DFT-PBEsol predicts that Sc3Sb2 in R-3m (remark: without LO-TO splitting) has a highest optical phonon frequency at Γ of 287 cm-1. DFT-r2SCAN gives C4 Nb1 V4 in No. 87 (remark: without LO-TO splitting) a highest optical phonon frequency at Γ of 708 cm-1. MACE-MPA-0 (machine-learned potential) predicts that InGa2BP4 in Pm (remark: without LO-TO splitting) has a highest optical phonon frequency at Γ of 511 cm-1. SevenNet-0 (machine-learned potential) gives Fe3 Ge1 in No. 221 (uniaxial [111] strain of -3%) (remark: without LO-TO splitting) a highest optical phonon frequency at Γ of 232 cm-1. As measured, MoS2 (P63/mmc) has a highest zone-centre phonon of 470 cm⁻¹ (300 K, infrared reflectivity). SevenNet-0+D3(BJ) (machine-learned potential) gives 3R-moly disulfide (remark: without LO-TO splitting) a highest optical phonon frequency at Γ of 420 cm-1. DFT-r2SCAN gives Al1 Na1 S4 Sn1 in No. 82 (remark: without LO-TO splitting) a highest optical phonon frequency at Γ of 457 cm-1. PET-MAD-S 1.6+D3(BJ) (machine-learned potential) predicts that MgZrTeO6 in P312 (+3% biaxial strain in the (11-20) plane, other dimensions held) (remark: without LO-TO splitting) has a highest optical phonon frequency at Γ of 657 cm-1. DFT-PBEsol predicts that Cl5 Fr2 K3 in No. 12 (remark: without LO-TO splitting) has a highest optical phonon frequency at Γ of 185 cm-1. MACE-MPA-0 (machine-learned potential) gives ordered Sc0.5In0.25Al0.25N in No. 6 (remark: without LO-TO splitting) a highest optical phonon frequency at Γ of 603 cm-1. DFT-HSE06 predicts that Ag1 Cu1 Ti1 in No. 107 (remark: without LO-TO splitting) has a highest optical phonon frequency at Γ of 244 cm-1. DFT-r2SCAN predicts that Al4 O2 Se3 in No. 12 (remark: without LO-TO splitting) has a highest optical phonon frequency at Γ of 663 cm-1. WC predicts that Ag1 H6 Rh1 Tl2 in No. 164 (remark: without LO-TO splitting) has a highest optical phonon frequency at Γ of 1815 cm-1. PET-OMat-S (machine-learned potential) predicts that scandium monotelluride (ScTe) in No. 194 (under biaxial strain of +1.6% in the (0001) plane, other dimensions fixed) (remark: without LO-TO splitting) has a highest optical phonon frequency at Γ of 199 cm-1. In experiments on unstrained Sn (β-Sn, I41/amd), the highest zone-centre phonon is 132.5 cm⁻¹ (Γ5 mode, neutron scattering). DFT-PBEsol gives hexagonal diamond Sn in P63/mmc (-0.5% biaxial strain in the (0001) plane) (remark: without LO-TO splitting) a highest optical phonon frequency at Γ of 192 cm-1. DFT-r2SCAN gives As1 Li1 Sn1 in No. 166 (under biaxial strain of -3% in the (10-10) plane, other dimensions fixed) (remark: without LO-TO splitting) a highest optical phonon frequency at Γ of 368 cm-1. DFT-HSE06 gives Fe1 Ni1 Si2 in No. 123 (remark: without LO-TO splitting) a highest optical phonon frequency at Γ of 364 cm-1. HSE06+D3 predicts that C1 Se1 in No. 62 (remark: without LO-TO splitting) has a highest optical phonon frequency at Γ of 1100 cm-1. PET-OMAD-S (machine-learned potential) gives D022 VNi3 in No. 139 ((001)-plane biaxial strain: -1.5%) (remark: without LO-TO splitting) a highest optical phonon frequency at Γ of 290 cm-1. r2SCAN+D3(BJ) gives CdI2-type nickel(IV) oxide (+3% [11-20]/[0001] shear strain) (remark: without LO-TO splitting) a highest optical phonon frequency at Γ of 682 cm-1. Stillinger-Weber (force field) gives Cd2 Hg1 S2 Te1 in No. 44 ((010)-plane biaxial strain: +3%) (remark: without LO-TO splitting) a highest optical phonon frequency at Γ of 350 cm-1. rVV10 gives bismuthinite (Bi2S3) in Pnma (+1.2% shear strain between [010] and [100]) (remark: without LO-TO splitting) a highest optical phonon frequency at Γ of 279 cm-1. DFT-HSE06 gives Nb2 Ta1 in No. 65 (remark: without LO-TO splitting) a highest optical phonon frequency at Γ of 209 cm-1. BEEF-vdW gives 1T-SiTe2 in P-3m1 (+2% uniaxial strain along [11-20], other dimensions held) (remark: without LO-TO splitting) a highest optical phonon frequency at Γ of 297 cm-1. PET-OMat-S (machine-learned potential) predicts that HgMnSe2 in R3m (remark: not the ground state; without LO-TO splitting) has a highest optical phonon frequency at Γ of 210 cm-1. Measurements on unstrained LaTaO4 (P21/c) find a highest zone-centre phonon of 832 cm⁻¹ (polycrystal, 97.5% dense, infrared reflectivity fit). DFT-HSE06 predicts that LaTaO4 in I41/a (+3.6% biaxial strain in the (001) plane, other dimensions held) (remark: without LO-TO splitting) has a highest optical phonon frequency at Γ of 820 cm-1. DFT-HSE06 gives Ba1 Bi2 La1 Pt2 in No. 164 (remark: without LO-TO splitting) a highest optical phonon frequency at Γ of 144 cm-1. CHGNet 0.3.0 (machine-learned potential) gives D022 TaPd3 (remark: without LO-TO splitting) a highest optical phonon frequency at Γ of 142 cm-1. DFT-HSE06 gives Ni2AlGa in P4/mmm (remark: without LO-TO splitting) a highest optical phonon frequency at Γ of 310 cm-1. DFT-PBEsol gives Au2 S4 Si1 Zn1 in No. 31 (remark: without LO-TO splitting) a highest optical phonon frequency at Γ of 513 cm-1. SevenNet-0 (machine-learned potential) predicts that Nb1 Ni2 in No. 63 (remark: without LO-TO splitting) has a highest optical phonon frequency at Γ of 237 cm-1. CHGNet 0.3.0 (machine-learned potential) gives molybdenum(VI) sulfide (MoS3) in No. 74 (remark: without LO-TO splitting) a highest optical phonon frequency at Γ of 484 cm-1. PBE0-1/3+SOC predicts that Ag3 Bi1 O6 Tl2 in No. 12 ((100)-plane biaxial strain: +1.6%) (remark: without LO-TO splitting) has a highest optical phonon frequency at Γ of 558 cm-1.